{"compound": "ZrSnSe4", "space_group": "#164", "method": "DFT-LDA", "remark": "doubtful: it includes the strain energy of another functional's geometry", "ΔE_f [eV/atom]": -0.84}
{"compound": "cubic InP", "space_group": "#216", "system": "-3% biaxial strain in the (001) plane", "method": "SevenNet-0 (machine-learned potential)", "remark": "without LO-TO splitting", "ω_max(Γ) [cm-1]": 274, "experiment": "unstrained InP (zinc blende (B3), F-43m): highest zone-centre phonon = 306.9 cm⁻¹ (confocal micro-Raman)"}
{"compound": "Sc2In3GaN6", "space_group": "Cm", "system": "+1.2% biaxial strain in the (001) plane", "method": "DFT (PBEsol)", "remark": "doubtful", "hole conductivity effective mass (directional harmonic mean) [m_0]": 0.752}
{"compound": "In3AlN4", "space_group": "#6", "system": "+1.5% biaxial strain in the (100) plane, other dimensions held", "method": "DFT (PBEsol)", "theoretical lowest direct bandgap [eV]": 0.297}
{"compound": "BaPbTi2O6", "space_group": "#123", "system": "on the lattice of BaPbSn2O6", "method": "HSE03", "theoretical VBM–CBM gap [eV]": 2.77}
{"compound": "K6ZnTe4", "space_group": "#186", "method": "RPBE+D3(BJ)", "theoretical VBM–CBM gap [eV]": 1.75}
{"compound": "AlH3", "space_group": "Pnnm", "system": "-1% uniaxial strain along [100]", "method": "RPBE", "theoretical VBM–CBM gap [eV]": 3.31, "experiment": "unstrained AlH3 (R-3c): optical gap = 3.72 eV (powder, UV-vis diffuse reflectance absorption edge)"}
{"compound": "Na2ThF6", "space_group": "P-62m", "method": "DFT (PBEsol)", "compression modulus [GPa]": 55}
{"compound": "NaLaPI", "space_group": "#123", "system": "on the lattice of NaLaAsI", "method": "PET-OMat-S (machine-learned potential)", "C44 [GPa]": 13.95, "ν_H": 0.242, "polycrystalline longitudinal sound velocity [km/s]": 3.855, "polycrystalline transverse sound velocity [km/s]": 2.249, "Debye temperature derived from elastic moduli [K]": 234.6}
{"compound": "Cd3S2Se", "space_group": "#146", "method": "HSE06@PBE", "theoretical VBM–CBM gap [eV]": 1.73}
{"compound": "GeSiO4", "space_group": "#20", "method": "DFT (PBE)", "remark": "doubtful: it includes the strain energy of another functional's geometry", "ΔE_f [eV/atom]": -2.10}
{"compound": "Hf2IrAgSn2", "space_group": "#160", "system": "+1.6% uniaxial strain along [1-100], other dimensions held", "method": "SCAN", "hole conductivity effective mass (directional harmonic mean) [m_0]": 0.373}